First-principles data

- Li3Nb2S11 (C2/c): DFT-LDA hole mass (harmonic mean over directions) 1.347 m_e
- Ag2MgZrSeS3 (Pm): HSE electron effective mass 0.59 electron masses
- tetragonal Cu$_{3}$AsSe$_{4}$ (No. 121), +5.4% shear, axes [100] and [001]: HSE calculated band gap 0.00 eV; vs experimental value: unstrained Cu3AsSe4 (I-42m): band gap = 0.88 eV (298 K)
- NbPt3 (Pm-3m): HSE calculated band gap 0.00 eV
- tetragonal Al$_{7}$N$_{2}$P$_{5}$ (No. 119): GGA-PBEsol onset of strong absorption (10 per μm) 2.543 eV, reflectance at 589 nm 29.93 %, refractive index at 589 nm 3.402, refractive index at 193 nm 1.698, extinction coefficient at 193 nm 2.703
- cubic KMnCl$_{3}$ (No. 221), -1% equibiaxial strain in (111): PBEsol+U volume 24.9 Å³ per atom
- O3-NaCoO$_{2}$ (No. 166), +1% axial strain in the [1-100] direction: GW (G₀W₀@PBEsol) calculated smallest direct gap 1.768 eV
- Ir3Ge (Pm-3m): HISS lowest optical phonon at the zone centre (negative if imaginary) 45.18 cm⁻¹
- rhombohedral RuBi$_{2}$AlO$_{6}$ (No. 148): PBEsol+SOC calculated band gap 0.00 eV
- monoclinic FeCoPd$_{4}$Ni$_{5}$ (No. 8), +1.5% equibiaxial strain in (001): r²SCAN density of states within about 0.4 eV of the Fermi level 0.843 states/eV per atom, spin polarisation near the Fermi level -66.90 %, largest spin moment on one atom 3.288 μB, energy relative to the unstrained cell 4.380 meV/atom, mean in-plane stress, positive in tension 3.591 GPa
- VMnCoPd (Pmmm), on the lattice of VMnCoNi: PBEsol+DMFT largest lasting moment of a d shell in the paramagnet 1.171 μB, largest instantaneous moment of a d shell 2.269 μB, mass enhancement of the quasiparticles 2.178
- tetragonal Ag$_{2}$MnGeS$_{4}$ (No. 82), UUD spin structure: HSE largest spin moment on one atom 4.389 μB, energy relative to the parallel start -3.941 meV per Mn atom
- cubic CTe$_{2}$ (No. 205): SCAN+rVV10 volume 35.0 Å³ per atom
- MgBeCd4S6 (Cm), on the lattice of MgBeHg4S6: r²SCAN hole mass (harmonic mean over directions) 0.543 m_e
- CuGaTi2O6 (R3): MACE-MPA-0 (machine-learned potential) lowest optical phonon at the zone centre (negative if imaginary) 76.55 cm⁻¹
- trigonal W$_{2}$Mo$_{2}$Se$_{3}$Te$_{5}$ (No. 156), biaxially strained by -4.5% in the (0001) plane, cell otherwise fixed: rSCAN electron effective mass 0.41 electron masses
- tetragonal V$_{3}$NbCo$_{2}$ (No. 123): GGA-PBEsol bulk modulus 192 GPa
- trigonal Zr$_{2}$Sn$_{2}$S$_{5}$Se$_{3}$ (No. 156): r2SCAN+D3(BJ) formation energy -1.13 eV per atom
- orthorhombic Y$_{2}$Ga$_{4}$ScAlN$_{8}$ (No. 38): DFT-LDA (remark: doubtful: it includes the strain energy of another functional's geometry) formation energy -1.11 eV per atom
- orthorhombic BeCd$_{2}$SSe$_{2}$ (No. 44): DFT-LDA calculated band gap 0.88 eV
- HfTi2Fe3Ir3Ga3 (Imm2): HSE volume 13.6 Å³ per atom
- trigonal CoPtNi (No. 156), biaxially strained by +3% in the (11-20) plane, cell otherwise fixed: GGA-PBEsol calculated band gap 0.00 eV
- wurtzite GaAs (P63mc): HSE calculated smallest direct gap 1.341 eV, median energy of the optical transitions 4.736 eV; vs experimental value: GaAs (zincblende, F-43m): band gap = 1.4 eV
- orthorhombic RuP$_{4}$ (No. 20): r2SCAN+rVV10 volume 15.4 Å³ per atom; vs experimental value: RuP4 (P-1): volume = 15.44 Å³/atom (diffraction)